Calculated properties

Task: estimate the HSE result for 6H-ZnS.
Answer: unit-cell edge length a 3.832 angstrom, length of lattice vector c 18.79 angstrom, density 4.064 g/cm³, average nearest-neighbour interatomic distance 2.347 angstrom, shortest S–neighbor distance in the first coordination shell 2.346 angstrom and maximum first-shell bond length around sulfur 2.351 angstrom
In the lab, it shows a = 3.824 Å (6H) and a density of 4.099 g/cm³ (6H).

Q: What does r²SCAN give for LaIrSbO6 (space group P312) (-1.5% biaxial strain in the (0001) plane)?
A: The unit-cell edge length a is 5.224 angstrom, the length of lattice vector c is 5.265 angstrom, the density is 7.324 g/cm³, the average nearest-neighbour interatomic distance is 2.046 angstrom, the shortest Sb–neighbor distance in the first coordination shell is 1.996 angstrom and the maximum first-shell bond length around antimony is 1.996 angstrom.

Q: What does r²SCAN give for Mg$_{2}$CdSnSe$_{4}$ (space group Pmm2, #25)?
A: The unit-cell edge length a is 3.989 angstrom, the cell length b is 5.711 angstrom, the length of lattice vector c is 8.062 angstrom, the density is 5.386 g/cm³ and the average nearest-neighbour interatomic distance is 2.769 angstrom.

Q: What does r²SCAN give for an isolated sheet of ScSb$_{3}$Se$_{4}$Te$_{2}$ (+3% uniaxial strain in its plane, at right angles to a shortest lattice vector)?
A: The unit-cell edge length a is 4.043 angstrom, the cell length b is 7.368 angstrom, the average nearest-neighbour interatomic distance is 2.780 angstrom, the thickness between the outermost atoms is 6.792 angstrom, the shortest Se–neighbor distance in the first coordination shell is 2.680 angstrom and the maximum first-shell bond length around selenium is 3.297 angstrom.

Q: What does GGA-PBEsol give for Mg3BN3 (space group P4/mmm)?
A: The unit-cell edge length a is 3.079 angstrom, the length of lattice vector c is 7.857 angstrom, the density is 2.803 g/cm³ and the average nearest-neighbour interatomic distance is 1.756 angstrom.
Experimentally, Mg3BN3 (hexagonal, Mg3BN3(I), low-pressure phase, P63/mmc) has a density of 2.4 g/cm³ (calculated from lattice parameters).

Q: What does r2SCAN+rVV10 give for WMo3S2Se6 (space group P3m1)?
A: The unit-cell edge length a is 3.274 angstrom, the length of lattice vector c is 25.90 angstrom, the density is 6.971 g/cm³ and the average nearest-neighbour interatomic distance is 2.491 angstrom.

Q: What does r²SCAN give for IrF$_{4}$ (space group Fdd2, #43)?
A: The unit-cell edge length a is 9.246 angstrom, the cell length b is 9.734 angstrom, the length of lattice vector c is 5.667 angstrom, the density is 6.987 g/cm³, the average nearest-neighbour interatomic distance is 1.927 angstrom and the shortest Ir–neighbor distance in the first coordination shell is 1.873 angstrom.
As measured, IrF4 (Fdd2) has a = 9.25 Å (296 K, X-ray powder diffraction, on the paper's own axes).

Task: estimate the GGA-PBEsol result for Ti$_{2}$WMoCo$_{8}$ (space group P3m1, #156).
Answer: unit-cell edge length a 4.638 angstrom, length of lattice vector c 7.546 angstrom, density 10.01 g/cm³, average nearest-neighbour interatomic distance 2.422 angstrom, shortest W–neighbor distance in the first coordination shell 2.685 angstrom and maximum first-shell bond length around tungsten 2.823 angstrom

Q: What does r²SCAN give for Sc$_{2}$Zr$_{3}$Co$_{2}$ (space group C2/m, #12) (at 3 GPa)?
A: The unit-cell edge length a is 10.98 angstrom, the cell length b is 3.293 angstrom, the length of lattice vector c is 8.053 angstrom, the density is 6.014 g/cm³, the average nearest-neighbour interatomic distance is 2.575 angstrom and the shortest Zr–neighbor distance in the first coordination shell is 2.521 angstrom.

Q: What does r²SCAN give for LuCoGa$_{5}$ (space group P4/mmm, #123) (+0.8% uniaxial strain along [110])?
A: The unit-cell edge length a is 4.158 angstrom, the length of lattice vector c is 6.661 angstrom, the density is 8.400 g/cm³, the average nearest-neighbour interatomic distance is 2.577 angstrom, the shortest Ga–neighbor distance in the first coordination shell is 2.438 angstrom and the maximum first-shell bond length around gallium is 2.955 angstrom.
As measured, unstrained LuCoGa5 (HoCoGa5-type tetragonal, P4/mmm) has a = 4.184, c = 6.718 Å (single crystal).

Task: estimate the r²SCAN result for Cr$_{2}$Rh$_{3}$ (space group I4/mmm, #139).
Answer: unit-cell edge length a 2.651 angstrom, length of lattice vector c 18.27 angstrom, density 10.67 g/cm³, average nearest-neighbour interatomic distance 2.551 angstrom, shortest Rh–neighbor distance in the first coordination shell 2.535 angstrom and maximum first-shell bond length around rhodium 2.802 angstrom

Task: estimate the r²SCAN result for NiAs-type MoN (space group P6$_{3}$/mmc, #194) (at 1.5 GPa).
Answer: unit-cell edge length a 2.846 angstrom, length of lattice vector c 5.679 angstrom, density 9.165 g/cm³, average nearest-neighbour interatomic distance 2.172 angstrom and avg. NN distance at the Mo site (6 neighbors) 2.172 angstrom
When MoN (hexagonal) at ambient pressure is measured, the density is 9.2 g/cm³ (298 K).